monoclinic Ba₆AuIn₂ [No. 14]
functional: DFT (r2SCAN)
magnetisation: 0.028 T
spin polarisation at Fermi level: -79 %

orthorhombic CaGd₂O₄ [No. 63]
functional: DFT (r2SCAN)
distance to the next valence band of its spin: 0.01 eV

Ca2Au4InAl3 [P-4m2]
functional: DFT (r2SCAN)
electrons per atom (filled shells, Al 3p): 2.6
band centre from the Fermi level (filled shells, Al 3p): -3.16 eV

monoclinic CoTaTe₂ [No. 14]
functional: r2SCAN+rVV10
elastic constant (C46): -18.9 GPa

tetragonal MnFe₂Pd₉ [No. 123]
functional: DFT (r2SCAN)
net magnetic moment: 1.15 μB per atom

HfZr5N6 [C2/m]
functional: DFT (r2SCAN)
electrons per atom (filled shells, Hf 5d): 2.3
band centre from the Fermi level (filled shells, Hf 5d): -4.89 eV
electrons per atom (filled shells, Zr 4d): 2.5
band centre from the Fermi level (filled shells, Zr 4d): -4.26 eV
electrons per atom (filled shells, N 2p): 4.1
band centre from the Fermi level (filled shells, N 2p): -5.44 eV

Ag2NiBr6 [P21/c]
functional: hybrid DFT (HSE06)
sizes of the largest moments within atomic spheres (Ni): 1.63 μB
sizes of the largest moments within atomic spheres (Ag): 0.26 μB
sizes of the largest moments within atomic spheres (Br): 0.17 μB

hexagonal SrZr₃N₄ [No. 194]
functional: DFT (r2SCAN)
nearest neighbours (Zr–N): 2.23 Å
nearest neighbours (Sr–N): 2.61 Å

orthorhombic FeCu [No. 67]
functional: DFT (r2SCAN)
net magnetic moment: 0.00 μB per atom
measured: FeCu (alloy, Fm-3m): saturation moment per atom 1.162 μB (0 K, saturation magnetization)

Cu3SiSe2S2 [C2]
functional: DFT (r2SCAN)
band centre from the Fermi level (filled shells, S 3p): -4.24 eV

cubic Ga₇Sn [No. 225]
functional: DFT (r2SCAN)
permittivity at 633 nm (ε1): -57
permittivity at 633 nm (ε2): 22

Ti4Ni15Pd [P4/mmm]
functional: DFT (r2SCAN)
plasma frequency: 2.78 eV
rms Fermi velocity: 2.47 ×10⁵ m/s
resistivity times mean free path: 20.7 ×10⁻¹⁶ Ω m²
lowest plasma frequency: 1.80 eV
highest plasma frequency: 3.15 eV
resistivity times mean free path along best axis: 15.4 ×10⁻¹⁶ Ω m²

CsV(SO4)2 [R-3]
functional: r2SCAN+U
nearest neighbours (S–O): 1.45 Å
nearest neighbours (V–O): 2.01 Å
nearest neighbours (Cs–O): 3.10 Å

triclinic C₁₂H₈MnN₆O₅ [No. 2]
functional: r2SCAN+rVV10
electron mass (at 19° from the normal to the ab plane): 3.2 m_e
electron mass (at 9° from [11−1]): 5.0 m_e
electron mass (at 9° from [1−10]): 39 m_e

Hf2Ni5Cu2 [C2/m]
functional: DFT (r2SCAN)
electrons per atom (filled shells, Hf 5d): 3.2
band centre from the Fermi level (filled shells, Hf 5d): -2.80 eV
electrons per atom (filled shells, Ni 3d): 8.9
band centre from the Fermi level (filled shells, Ni 3d): -1.86 eV
electrons per atom (filled shells, Cu 3d): 9.7
band centre from the Fermi level (filled shells, Cu 3d): -3.56 eV

Gd2Cl3 [C2/m]
functional: hybrid DFT (HSE06)
calculated band gap: 1.14 eV
measured: band gap 0.85 eV (electrical measurements)

SrPdZnGe2 [I-4m2]
functional: DFT (r2SCAN)
electrons per atom (filled shells, Ge 4p): 3.4
band centre from the Fermi level (filled shells, Ge 4p): -2.86 eV

Mg2Ag5Zn2 [P-6m2]
functional: DFT (r2SCAN)
states at the Fermi level: 0.27 per eV per atom

Ag2HgSI2 [Cmc21]
functional: r2SCAN+rVV10
field gradient Vzz (I): 5.72 ×10²¹ V/m²
field gradient's asymmetry (I): 0.97
quadrupole coupling size (I): 95.1 MHz
highest NQR line (I): 25.3 MHz

monoclinic Sc₂AlGe [No. 11]
functional: DFT (r2SCAN)
formation energy: -0.69 eV per atom

K2Na3H5 [C2/m]
functional: r2SCAN + spin-orbit coupling
valence spin splitting: 0.00 meV
valence spin splitting coefficient α: 0.00 eV Å
conduction spin splitting: 0.00 meV
conduction spin splitting coefficient α: 0.00 eV Å

monoclinic Ni(NH₃)₄(SCN)₂ [No. 12]
functional: r2SCAN+rVV10
net magnetic moment: 0.09 μB per atom

monoclinic K₂Y₄Cu₄Se₉ [No. 12]
functional: DFT (r2SCAN)
nearest neighbours (Cu–Se): 2.44 Å
nearest neighbours (Y–Se): 2.80 Å
nearest neighbours (K–Se): 3.27 Å

monoclinic Na₂Cr(CO₃)(PO₄) [No. 11]
functional: r2SCAN+U shifted to the HSE06 gap
refractive index at 589 nm (along b): 1.58
refractive index at 589 nm (nearly perpendicular to the bc plane): 1.62
refractive index at 589 nm (at 8° from c): 1.70